Calculated properties

According to PBEsol+D3(BJ), the (0001) facet of α-alumina (8.8 Å film) has a calculated band gap Eg of 4.82 eV. In experiments on bulk Al2O3 (R-3c), the band gap is 8.8 eV.
According to HSE03, a two-dimensional (2D) nanosheet of AgP2VSe6 (C2, no. 5) (1 layer) (remark: doubtful: this k-mesh is coarse for a metal) has an electron affinity χ of 4.66 eV.